DFT results

## B1 YN, (001) slab, d_slab = 12.3 Å
HSE06@PBE results
calculated band gap: 1.35 eV
lab value: bulk YN (Fm-3m): band gap 1.5 eV

## ordered AlP0.6Sb0.4 in No. 8
HSE06 results
calculated band gap: 1.38 eV

## potassium cadmium oxide (K2Cd2O3) in No. 14
PBEsol results
calculated band gap: 0.62 eV

## delafossite PdCoO2 in R-3m, (11-20) surface, 4.3 Å film
PBEsol+U results
calculated band gap: 0.00 eV
lab value: bulk PdCoO2 (R-3m): band gap 0 eV (a metal, no gap)

## Mg3CdO4 in Pm
HSE06@PBE results
calculated band gap: 3.25 eV

## Ge3Si2C in Imm2
LDA results
calculated band gap: 0.00 eV

## TaMo4 intermetallic in No. 166, (0001) slab, d_slab = 9.1 Å
PBE results
calculated band gap: 0.00 eV

## Li8SO3 in No. 221
HSE06@PBE results
calculated band gap: 4.69 eV

## lanthanum silver oxide (LaAgO2) in No. 166, (11-20) slab, d_slab = 3.8 Å
HSE06@PBE results
calculated band gap: 4.05 eV

## AlSb in F-43m
HSE06 results
calculated band gap: 1.89 eV
lab value: band gap 1.6 eV (300 K)

## zinc titanium oxide (ZnTiO3) in No. 33
HSE06 results
calculated band gap: 4.49 eV
lab value: ZnTiO3 (R-3): band gap 3.1 eV

## 3R-MoSSe in R3m
PBE+rVV10L results
calculated band gap: 0.85 eV
lab value: MoSSe (P3m1): optical gap 1.68 eV (film, 1 layer, photoluminescence)

## silver rhenium oxide (AgReO4) in No. 88, (001) slab, d_slab = 8.5 Å
PBEsol results
calculated band gap: 1.94 eV

## ordered MgCl1.5Br0.5 in No. 187, (11-20) slab, d_slab = 4.3 Å
PBEsol results
calculated band gap: 3.66 eV

## LiFe6Ge4 in R-3m
PBE results
calculated band gap: 0.00 eV

## tin silicide (SnSi2) in No. 156, (11-20) slab, 8.2 Å slab, dangling bonds saturated with H
HSE06@PBE results
calculated band gap: 1.77 eV